At the GGA-PBE level, ZnTe (space group F-43m) shows a lattice parameter a of 6.163 Å, a ρ of 5.476 g cm⁻³, an avg. NN distance rNN of 2.669 Å and a shortest interatomic distance of 2.669 Å. Experimentally, it has a = 6.101 Å and a density of 5.72 g/cm³ (cubic, 298 K).

At the GGA-PBE level, aluminum at the germanium position (Al_Ge) (site 3 of 4) in Ge₂SiN₄ (space group Pm) (1 of 12 replaced) shows a lattice parameter a of 7.973 Å, a unit-cell edge length b of 3.043 Å, a cell parameter along the c axis of 7.997 Å, an avg. dopant–NN distance (4 neighbors) of 1.860 Å and a relative change in volume per atom of 0.144 %.

At the GGA-PBEsol level, Co substituting for Ag (next to 3 F and 2 N) in Ag2Nb2N3F3 (space group C2) (25% Co) shows a lattice parameter a of 9.837 Å, a unit-cell edge length b of 5.562 Å, a cell parameter along the c axis of 5.844 Å, an avg. dopant–NN distance (5 neighbors) of 2.090 Å and a relative change in volume per atom of 0.572 %.

At the r²SCAN level, Zn4S2SeTe (space group Pm) shows a lattice parameter a of 6.547 Å, a unit-cell edge length b of 3.986 Å, a cell parameter along the c axis of 6.899 Å, a ρ of 4.909 g cm⁻³, an avg. NN distance rNN of 2.387 Å and a mean bond length at the Zn site for 4-fold coordination of 2.449 Å.

At the GGA-PBEsol level, CSi₇ (space group Cm) shows a lattice parameter a of 12.13 Å, a unit-cell edge length b of 3.628 Å, a cell parameter along the c axis of 6.343 Å, a ρ of 2.521 g cm⁻³, an avg. NN distance rNN of 2.129 Å and an angle between the a and c axes of the conventional cell of 100.1 °.

At the GGA-PBE level, YAlO3 (space group R-3c) shows a lattice parameter a of 5.311 Å, a cell parameter along the c axis of 12.77 Å, a ρ of 5.236 g cm⁻³, an avg. NN distance rNN of 1.978 Å and a shortest interatomic distance of 1.911 Å. Experimentally, YAlO3 (perovskite, Pnma) has a density of 5.37 g/cm³ (single crystal).

At the GGA-PBE level, nitrogen at the oxygen position (N_O) (site 4 of 4) in Cu₂InGaO₄ (space group P6̄m2) (1 of 24 replaced) shows a lattice parameter a of 3.188 Å, a cell parameter along the c axis of 23.29 Å, a mean dopant–nearest-neighbour distance of 1.802 Å and a relative change in volume per atom of 0.106 %.

At the GGA-PBEsol level, IrAgCuAl₉ (space group P4mm) shows a lattice parameter a of 3.928 Å and a cell parameter along the c axis of 11.75 Å.

At the r²SCAN level, W substituting for Hf in C15 HfV2 (space group Fd-3m) (25% W) shows a lattice parameter a of 7.203 Å, an avg. dopant–NN distance (16 neighbors) of 2.988 Å and a relative change in volume per atom of -3.572 %.

According to r²SCAN, Hg substituting for Au in Li2AuCd (space group Fm-3m) (25% Hg) has a lattice parameter a of 6.376 Å, an avg. dopant–NN distance (8 neighbors) of 2.805 Å and a relative change in volume per atom of 2.486 %.

At the rev-vdW-DF2 level, iron at the platinum position (Fe_Pt) (site 2 of 3) in Pt₃SeS₅ (space group P3m1) (Fe doping level: 16.7%) shows a lattice parameter a of 3.578 Å, a cell parameter along the c axis of 14.83 Å, an avg. dopant–NN distance (6 neighbors) of 2.333 Å and a relative change in volume per atom of -1.536 %.

According to r²SCAN, anatase IrO₂ has a lattice parameter a of 3.886 Å and a cell parameter along the c axis of 9.577 Å.

At the r²SCAN level, scandium at the zirconium position (Sc_Zr) (4-fold site) in Zr₃GeO₈ (space group I4̄2m) (1 of 6 replaced) shows a lattice parameter a of 5.029 Å, a cell parameter along the c axis of 10.45 Å, an avg. dopant–NN distance (4 neighbors) of 2.067 Å and a relative change in volume per atom of -0.007 %.

According to GGA-PBE, Fe substituting for Ti in ZrTiS4 (space group Pmmn) (1 in 4) has a lattice parameter a of 3.541 Å, a unit-cell edge length b of 4.988 Å, a cell parameter along the c axis of 17.17 Å, an avg. dopant–NN distance (6 neighbors) of 2.402 Å and a relative change in volume per atom of -0.917 %.

According to GGA-PBE, Zn₂SSe (space group P3m1) (with +3% equibiaxial strain applied parallel to (0001)) has a lattice parameter a of 4.067 Å and a cell parameter along the c axis of 6.382 Å.

At the r²SCAN level, aluminum at the zinc position (Al_Zn) in MgZnO₂ (space group P3m1) (Al doping level: 25%) shows a lattice parameter a of 3.266 Å, a cell parameter along the c axis of 5.127 Å and an avg. dopant–NN distance (4 neighbors) of 1.799 Å.

According to GGA-PBE, S substituting for As (site 1 of 2) in In4As3P (space group P-42m) (under +1.6% of biaxial strain in the (001) plane, 16.7% S) has a lattice parameter a of 6.231 Å, a cell parameter along the c axis of 6.008 Å, an avg. dopant–NN distance (4 neighbors) of 2.713 Å and a relative change in volume per atom of 0.280 %.

According to GGA-PBEsol, Ba2ZrTiO6 (space group Fm-3m) has a lattice parameter a of 8.166 Å, a ρ of 6.217 g cm⁻³, an avg. NN distance rNN of 2.175 Å and a mean bond length at the Ba site for 12-fold coordination of 2.888 Å.

According to GGA-PBEsol, CoSi2 (space group R-3m) (under -2.25% of biaxial strain in the (111) plane) has a lattice parameter a of 3.672 Å and a cell parameter along the c axis of 9.393 Å.

According to r²SCAN, tin at the indium position (Sn_In) in Y₃InN₄ (space group I4/mmm) (1 of 4 replaced) has a lattice parameter a of 4.854 Å, a cell parameter along the c axis of 9.703 Å, an avg. dopant–NN distance (6 neighbors) of 2.414 Å and a relative change in volume per atom of 0.459 %.

According to GGA-PBEsol, w-AlN has a lattice parameter a of 3.114 Å, a cell parameter along the c axis of 4.984 Å, a ρ of 3.253 g cm⁻³, an avg. NN distance rNN of 1.891 Å and a mean bond length at the Al site for 4-fold coordination of 1.894 Å. Measurements on AlN (P63mc) find a = 3.11, c = 4.982 Å (fully relaxed) and a density of 3.27 g/cm³ (cph, from lattice parameter).

At the rev-vdW-DF2 level, As substituting for S in WMoSTe3 (space group P3m1) (1 in 4) shows a lattice parameter a of 3.457 Å, a cell parameter along the c axis of 13.53 Å, an avg. dopant–NN distance (3 neighbors) of 2.566 Å and a relative change in volume per atom of 0.227 %.

At the r²SCAN level, NaAlSi (space group P4/nmm) shows a lattice parameter a of 4.107 Å and a cell parameter along the c axis of 7.311 Å. Experimentally, it has a = 4.125, c = 7.368 Å (tetragonal anti-PbFCl type, single crystal, single-crystal X-ray diffraction).

At the r²SCAN level, Sn₃Si₇ (space group I4̄m2) shows a lattice parameter a of 4.057 Å and a cell parameter along the c axis of 29.14 Å.

According to GGA-PBE, arsenic at the sulfur position (As_S) (site 1 of 4) in NaLiMn₂S₄ (space group Pmm2) (As doping level: 25%) (remark: not the ground state) has a lattice parameter a of 3.518 Å, a unit-cell edge length b of 5.102 Å, a cell parameter along the c axis of 8.349 Å, an avg. dopant–NN distance (2 neighbors) of 2.503 Å and a relative change in volume per atom of 6.316 %.

According to rev-vdW-DF2, tellurium at the sulfur position (Te_S) in 1T-PtS₂ (1 of 18 replaced) has a lattice parameter a of 3.601 Å, a cell parameter along the c axis of 5.109 Å, an avg. dopant–NN distance (3 neighbors) of 2.625 Å and a relative change in volume per atom of 3.256 %.

At the GGA-PBEsol level, Ta (space group Im-3m) shows a lattice parameter a of 3.283 Å, a ρ of 16.98 g cm⁻³, an avg. NN distance rNN of 2.843 Å and a mean bond length at the Ta site for 8-fold coordination of 2.843 Å. As measured, it has a = 3.31 Å (bcc) and a density of 16.654 g/cm³ (given as specific gravity).

At the GGA-PBEsol level, Ca4PSbO (space group I4mm) shows a lattice parameter a of 4.521 Å, a cell parameter along the c axis of 15.88 Å, a ρ of 3.367 g cm⁻³, an avg. NN distance rNN of 2.564 Å and a mean bond length at the P site for 9-fold coordination of 3.099 Å.

According to GGA-PBEsol, CsAs₄F₁₃ (space group I4̄) has a lattice parameter a of 9.571 Å and a cell parameter along the c axis of 6.692 Å. In the lab, CsAs4F13 (I-4) shows a = 9.568, c = 6.726 Å (200 K, diffraction).

At the GGA-PBEsol level, Zn substituting for Ni in FeCoNi (space group I4mm) (20% Zn) shows a lattice parameter a of 2.462 Å, a cell parameter along the c axis of 10.67 Å, an avg. dopant–NN distance (12 neighbors) of 2.507 Å and a relative change in volume per atom of 1.086 %.

According to GGA-PBE, aluminum at the silicon position (Al_Si) (site 3 of 5) in Si₅C₂Ge₃ (space group Cm) (1 of 15 replaced) has a lattice parameter a of 6.211 Å, a unit-cell edge length b of 3.585 Å, a cell parameter along the c axis of 15.34 Å, an avg. dopant–NN distance (4 neighbors) of 2.377 Å and a relative change in volume per atom of 0.257 %.

At the r²SCAN level, Sn substituting for Ti (site 1 of 4) in Ti2CN (space group Cmmm) (6.25% Sn) shows a lattice parameter a of 6.102 Å, a unit-cell edge length b of 12.23 Å, a cell parameter along the c axis of 4.301 Å, an avg. dopant–NN distance (6 neighbors) of 2.188 Å and a relative change in volume per atom of 2.015 %.